DFT results

ReSnO5 (I4mm), at 1.5 GPa by DFT (PBE) → volume per atom 17.7 Å^3/atom
TaZrCSi (R3m) by LAK → density of electronic states g(E) within roughly 0.2 eV on either side of the Fermi level 0.575 states/eV per atom, average v_F 4.553 10⁵ m/s
BiSbSe2Te, 2D form, -1% biaxial strain in its plane by optB86b-vdW → conduction band minimum below the vacuum level 4.81 eV
GeSi13 (R3m), -2% biaxial strain in the (0001) plane by Tersoff (force field) → strain energy E_s 10.95 meV/atom, average in-plane stress (tensile positive) -4.433 GPa
Al9Co2Eu (P6/mmm), at 5 GPa by DFT (PBE) (remark: doubtful) → density of electronic states g(E) within roughly 0.4 eV on either side of the Fermi level 0.480 states/eV per atom, spin polarization around the Fermi energy 56.66 %
Al2GaP2As (P3m1), +3% biaxial strain in the (10-10) plane by DFT (PBE) → m_e* 0.39 m_e
ordered CdTe0.5Se0.5 (P4mm) by rVV10 → formation energy -0.36 eV/atom
PbSi4Ge5 (R3m) by DFT (PBE) → formation energy 0.14 eV/atom
CdSnO3 (C2/m), -3% biaxial strain in the (001) plane, other dimensions held by r2SCAN meta-GGA → computed bandgap energy 1.26 eV [measured: unstrained CdSnO3 (Pnma): band gap = 3.0 eV (powder)]
InLiO2 (P63/mmc) by DFT-LDA → volume per atom 13.1 Å^3/atom
Ta2MoHg (Fm-3m), at 8 GPa by r2SCAN meta-GGA (remark: doubtful) → DOS at the Fermi level 0.166 states/eV per atom, average v_F 2.380 10⁵ m/s
PtIn2 (Fm-3m) by DFT (PBE) → density of electronic states g(E) within roughly 0.2 eV on either side of the Fermi level 0.396 states/eV per atom, average v_F 11.05 10⁵ m/s